Simulation summary

Crystal & Symmetry & System & Theory & Result & experimental value \\
\hline
TaNb2 & I4/mmm & - & r2SCAN & computed band gap 0.00 eV & - \\
Ag3 Ir1 & Pm$\bar{3}$m & - & r2SCAN & mean density of states in a window of roughly ±0.4 eV centred on E$_{F}$ 0.696 states/eV per atom & - \\
body-centered cubic K & - & uniaxial [110] strain of +2% & PBE+D4 & volume 70.6 Å^3/atom & unstrained K (Im-3m): volume = 75.62 Å³/atom (diffraction) \\
Al1 O4 P1 & I$\bar{4}$ & under 4 GPa & PBEsol & unit cell dimension a 4.631 Å; unit cell dimension c 7.375 Å; calculated density 2.561 g/cm³; avg. NN distance r$_{NN}$ 1.569 Å; shortest O–X distance (X in the first shell) 1.534 Å; longest O–X distance (X = first-shell neighbor) 1.534 Å & Al1 O4 P1 (phase not stated) at ambient pressure: density = 2.56 g/cm³ (specific gravity) \\
delafossite CuAlO2 & R-3m & at 12 GPa & GLLB-SC & computed band gap 3.59 eV & - \\
Au1 Sn3 & Pm$\bar{3}$m & - & PET-OMAD-S (machine-learned potential) & minimum optical phonon frequency ω$_{min}$ at the Γ point (imaginary modes negative) -26.20 1/cm & - \\
Al1 In2 P3 & I$\bar{4}$m2 & - & r2SCAN & volume 23.8 Å^3/atom & - \\
hexagonal close-packed Mg & - & +1.5% isotropic strain within the (10$\bar{1}$0) plane & PBE & volume 23.1 Å^3/atom & unstrained Mg (P63/mmc): volume = 23.24 Å³/atom (diffraction) \\
Al1 Ta1 & Pm$\bar{3}$m & - & r2SCAN & formation energy 0.07 eV per atom & Al1 Ta1 (phase not stated): formation enthalpy = -19.2 kcal/mol (298 K) \\
Ba1 P2 Pd2 & I4/mmm & - & LDA & formation energy -0.82 eV per atom & - \\
LiNi2Si & Fm-3m & - & PBEsol & calculated density 6.157 g/cm³; avg. NN distance r$_{NN}$ 2.372 Å; unit cell dimension a 5.478 Å; avg. NN distance at the Si site (8 neighbors) 2.372 Å & - \\
cristobalite-type BPO$_{4}$ & - & under 4 GPa & PBEsol & elastic stiffness constant C$_{33}$ 182.1 GPa; elastic stiffness constant C$_{44}$ 72.80 GPa; Poisson's ratio ν$_{H}$ in the Hill approximation 0.160; aggregate compressional wave velocity V$_{P}$ 7.271 km/s; shear sound speed (polycrystalline) 4.627 km/s; Debye temperature (elastic) 704.0 K & - \\
L12 ScAl$_{3}$ & - & - & PBEsol & volume 16.9 Å^3/atom & - \\
Ga1 N1 & - & under 3 GPa & PBEsol & elastic stiffness constant C$_{33}$ 400.0 GPa; elastic stiffness constant C$_{44}$ 91.11 GPa; Poisson's ratio ν$_{H}$ in the Hill approximation 0.276; aggregate compressional wave velocity V$_{P}$ 7.468 km/s; shear sound speed (polycrystalline) 4.157 km/s; Debye temperature (elastic) 616.0 K & Ga1 N1 (P63mc) at ambient pressure: C44 = 105 GPa (single crystal, 300 K), Poisson's ratio = 0.18 (single crystal, 298 K), transverse speed of sound = 4.444 km/s (single crystal, average of measured single-crystal elastic constants), Debye temperature = 600 K (298 K); Ga1 N1 (wurtzite, P63mc) at ambient pressure: C33 = 398 GPa (single crystal, bulk), longitudinal speed of sound = 8 km/s \\
P1 S4 Y1 & I$\bar{4}$ & at the lattice parameters of InPS$_{4}$ & PBEsol & effective mass of electrons 5.76 m_0 & - \\
ordered In$_{0.5}$Ga$_{0.5}$P & P3m1 & uniaxial [0001] strain of +2.4% & PBEsol & ⟨ε$_{⊥}$⟩ -0.493 % & - \\